Computed values

1T-PtSe2 in P-3m1, on the lattice of PtS2
functional: vdW-DF-C09
remark: doubtful: it relaxed to a cell whose proportions differ from the given one's by over 8%
elastic constant C13: 159.5 GPa
elastic constant C33: 191.9 GPa
elastic constant C44: 123.7 GPa
Poisson's ratio (Hill average): 0.348
observed: PtSe2 (layered, P-3m1): C33 31.8 GPa (film, low-frequency Raman and coherent phonon spectroscopy)

MnNTi in I-4m2
functional: MACE-MPA-0 (machine-learned potential)
bulk modulus: 94 GPa